formula; space group; case; method; remark; result; measured
MoCo5Si4; P4/mmm, tetragonal; -; DFT-r2SCAN; -; net magnetization 0.41 μ_B/atom; -
cubic antiperovskite Ca3GeO; Pm-3m, cubic; +1% biaxial strain in the (001) plane; WC; -; mean atomic volume 20.7 Å^3/atom; unstrained Ca3GeO (Pm-3m): volume = 21.14 Å³/atom (diffraction)
Pt2Si3; P63/mmc; -; AM05; -; DOS within ~0.2 eV of EF 0.281 states/eV per atom; -
In2Pd6B; Fm-3m; -; DFT-PBEsol; without LO-TO splitting; highest optical phonon frequency at Γ 586 cm^-1; -
Pb5Sn2Se7; Immm, orthorhombic; -; DFT-r2SCAN; -; ΔHf -0.60 eV/atom; -
U2Mn3Si; P63/mmc; -; DFT-r2SCAN; doubtful; "DOS within ~0.4 eV of EF 1.034 states/eV per atom; spin polarisation of the electronic states near the Fermi level -31.50 %; largest single-site spin moment (m_max) 2.133 μB"; -
Au2AgSn4; R-3m, rhombohedral; -; DFT-r2SCAN; -; mean atomic volume 24.0 Å^3/atom; -
Sc4PdPt2Ga; R-3m, rhombohedral; -; DFT (LDA); doubtful: it includes the strain energy of another functional's geometry; ΔHf -1.00 eV/atom; -
KLiSn4I10; I422, tetragonal; -; MACE-MPA-0 (machine-learned potential); -; lowest zone-center optical phonon frequency (negative if imaginary) -163.9 cm^-1; -
Ag2PdO2; Immm, orthorhombic; -2% biaxial strain in the (010) plane; DFT (LDA); -; lowest zone-center optical phonon frequency (negative if imaginary) 22.80 cm^-1; -
Rh2Ni3; Immm, orthorhombic; -1.5% biaxial strain in the (001) plane; DFT-PBEsol; -; "DOS within ~0.2 eV of EF 1.879 states/eV per atom; spin polarisation of the electronic states near the Fermi level -2.43 %; elastic strain energy 6.930 meV/atom; ⟨σ∥⟩ (tension positive) -6.115 GPa"; -
Ga4AlInN6; R3, rhombohedral; -1% biaxial strain in the (11-20) plane; DFT-HSE06; -; mean atomic volume 11.6 Å^3/atom; -
ZnAl2B6; P6/mmm, hexagonal; P6/mmm order with 50% unlike pairs; SevenNet-0 (machine-learned potential); -; mean atomic volume 8.8 Å^3/atom; -
Ag7Cu; Fm-3m, cubic; -; DFT-r2SCAN; -; "Poisson's ratio from the Hill-averaged bulk and shear moduli 0.342; longitudinal sound velocity vl (polycrystalline) 3.966 km s⁻¹; transverse sound velocity vt of the polycrystalline aggregate 1.943 km s⁻¹; ΘD (elastic) 254.5 K"; -
ordered Ta0.8Nb0.2Se2; Cm, monoclinic; -; rVV10; -; ΔHf -0.75 eV/atom; -
CsDyO2; R-3m; on the lattice of RbDyO2; OFR2; -; calculated band gap 0.00 eV; -
NbW2MoS8; Pmm2; +2.4% shear strain between [001] and [100]; DFT-r2SCAN; -; DOS within ~0.4 eV of EF 0.265 states/eV per atom; -
mercurous azide; P21/c, monoclinic; -; HSE06+D3; -; mean atomic volume 17.3 Å^3/atom; -
TiTa4Mn5; P4/mmm, tetragonal; -; DFT (LDA); -; calculated band gap 0.00 eV; -
LaIr2Ga2; I4/mmm, tetragonal; -; DFT-PBEsol; -; "DOS within ~0.2 eV of EF 0.460 states/eV per atom; Hill shear modulus 57.33 GPa; Hill-averaged Young's modulus 150.6 GPa; C11 202.7 GPa; C12 106.5 GPa; C13 100.1 GPa"; -
Cu4MnSi2S7; C2, monoclinic; -; DFT-r2SCAN; -; largest single-site spin moment (m_max) 4.303 μB; -
FeTi2Si2; C2/m, monoclinic; -3% biaxial strain in the (001) plane, other dimensions held; DFT (LDA); -; "DOS within ~0.2 eV of EF 0.497 states/eV per atom; elastic strain energy 36.82 meV/atom; ⟨σ∥⟩ (tension positive) -15.37 GPa"; -
MnCoSi2; P21, monoclinic; -; DFT-PBEsol; -; ΔHf -0.62 eV/atom; -
Ag2Mo2O7; P-1; -2% biaxial strain in the (100) plane; PET-MAD-S 1.6 (machine-learned potential); -; "elastic strain energy 2.704 meV/atom; ⟨σ∥⟩ (tension positive) -1.639 GPa"; -